## CrS2 (space group Fmm2)
HSE06+D3(BJ) results
computed minimum direct energy gap: 1.317 eV
median optical excitation energy: 3.497 eV

## tetragonal CuRh5Mn2 (space group I4/mmm), P = 16 GPa
PBEsol results
remark: not the ground state
volume change: -5.929 %

## monoclinic Ta3Hf2Si4 (space group P21/c)
r²SCAN+SOC results
volume: 16.2 Å³/atom

## tetragonal Co3Ru (space group P4/mmm), constrained to the MnCo3 lattice
LDA results
average DOS within approximately ±0.2 eV of the Fermi level: 1.653 states/eV per atom
spin polarisation near the Fermi level: -45.25 %
max. atomic spin moment ms: 1.563 μ_B

## B2PN (space group I-42d)
HSE06 results
computed minimum direct energy gap: 3.334 eV
polycrystalline shear modulus in the Voigt-Reuss-Hill approximation: 241.9 GPa
E_VRH: 550.3 GPa
elastic tensor component C11: 526.2 GPa
elastic tensor component C12: 116.1 GPa
elastic tensor component C13: 124.7 GPa

## trigonal AlBNAs (space group P3m1)
LDA results
average DOS within approximately ±0.4 eV of the Fermi level: 0.132 states/eV per atom

## rhombohedral CrLi3O3H3 (space group R3), constrained to the Li3MoO3H3 lattice
DD-RSH-CAM results
computed bandgap: 4.30 eV

## trigonal Ti4ZrSe10 (space group P-3m1), P = 2 GPa
HSE06+D3(BJ) results
average DOS within approximately ±0.4 eV of the Fermi level: 0.181 states/eV per atom

## M'-TaLuO4, +1.5% isotropic strain within the (010) plane
PET-MAD-S 1.6+D3(BJ) (machine-learned potential) results
volume: 11.9 Å³/atom
experiment: unstrained TaLuO4 (P2/c): volume 11.92 Å³/atom (diffraction)

## C38H52N2Se2 (space group P-1)
MACE-MPA-0+D3(BJ) (machine-learned potential) results
ΔEf: -0.19 eV per atom

## trigonal Ga8Te3Se5 (space group P3m1)
LDA results
computed minimum direct energy gap: 0.287 eV

## CrSb2O6 (space group P42/mnm)
r²SCAN results
ΔEf: -1.75 eV per atom

## As2S2Se (space group R3m), +1% biaxial strain in the (0001) plane
rev-vdW-DF2 results
remark: doubtful
harmonic average of the effective mass of holes over crystal directions: 0.512 m₀

## orthorhombic WYO4 (space group Cmmm), +3% isotropic strain within the (010) plane
r²SCAN results
average DOS within approximately ±0.2 eV of the Fermi level: 0.414 states/eV per atom
energy relative to the unstrained structure: 35.31 meV atom⁻¹
direction-averaged in-plane stress σip (positive for tension): 14.05 GPa

## trigonal ZnPb5STe5 (space group P3m1)
HSE06 results
CBM effective mass: 0.44 m₀

## orthorhombic Ni2Co3Mo3 (space group Pmm2), constrained to the Mo3Co3Pt2 lattice
AM05 results
average DOS within approximately ±0.2 eV of the Fermi level: 1.142 states/eV per atom
spin polarisation near the Fermi level: -30.75 %
max. atomic spin moment ms: 1.668 μ_B

## tetragonal Al2Sr3O6 (space group I4/mmm), -1.2% isotropic strain within the (100) plane
HSE06 results
computed minimum direct energy gap: 3.928 eV
experiment: unstrained Al2Sr3O6 (Pa-3): band gap 6.3 eV

## CsCl-type RhFe
PBEsol results
volume: 13.0 Å³/atom
experiment: volume 13.41 Å³/atom (diffraction)

## hexagonal NbZrC2 (space group P-6m2), P = 5 GPa
mBEEF results
volume: 11.7 Å³/atom

## IrRhSn4 (space group P4/mmm)
r²SCAN results
average DOS within approximately ±0.2 eV of the Fermi level: 0.372 states/eV per atom

## ζ-Zn13Fe, +1.2% isotropic strain within the (001) plane
r²SCAN results
volume: 14.1 Å³/atom
experiment: unstrained Zn13Fe (C2/m): volume 14.66 Å³/atom (293 K, diffraction)

## trigonal CrCuRb2I6 (space group P-3m1)
PBEsol results
computed bandgap: 0.35 eV

## HfZrO4 (space group I41/a), +1% biaxial strain in the (001) plane
PBEsol results
εs: 83.5
experiment: Hf0.5Zr0.5O2 (alloy, mixed orthorhombic/tetragonal): static permittivity 36 (298 K, 10 nm ALD film, oxygen-rich (10 s ozone dose), 1 kHz, zero bias, small-signal capacitance)

## orthorhombic Sn8AuCu (space group C222), ε_biax = +1.6% in the (010) plane, all other strains zero
r²SCAN results
remark: doubtful
average DOS within approximately ±0.2 eV of the Fermi level: 0.445 states/eV per atom

## tetragonal TiZr4C4 (space group I4/m)
HSE06 results
average DOS within approximately ±0.2 eV of the Fermi level: 0.240 states/eV per atom

## tetragonal Sn4PdNiOs2Ta4 (space group I-4)
PBEsol results
CBM effective mass: 0.65 m₀

## tetragonal AlCuMg2Se4 (space group I-4), P = 6 GPa
r²SCAN results
volume: 21.9 Å³/atom

## tetragonal FeMnNbSc (space group P42/mmc), +3% isotropic strain within the (001) plane
AM05 results
average DOS within approximately ±0.2 eV of the Fermi level: 0.955 states/eV per atom
spin polarisation near the Fermi level: -50.72 %
max. atomic spin moment ms: 0.545 μ_B
energy relative to the unstrained structure: 25.55 meV atom⁻¹
direction-averaged in-plane stress σip (positive for tension): 9.431 GPa

## orthorhombic Ta2TiZrN4 (space group Pmm2), +2% isotropic strain within the (001) plane
PBEsol results
average DOS within approximately ±0.2 eV of the Fermi level: 0.354 states/eV per atom
energy relative to the unstrained structure: 16.35 meV atom⁻¹
direction-averaged in-plane stress σip (positive for tension): 12.37 GPa

## LiNbO3-type TaLiO3
AM05 results
volume: 10.6 Å³/atom
experiment: volume 10.56 Å³/atom (diffraction)

## Sc3Ag3Te2Se4 (space group C2/m)
HSE06 results
volume: 23.5 Å³/atom

## rhombohedral Sb2S3 (space group R-3c)
PBEsol results
remark: doubtful: it relaxed to a cell whose proportions differ from the given one's by over 8%
CBM effective mass: 0.20 m₀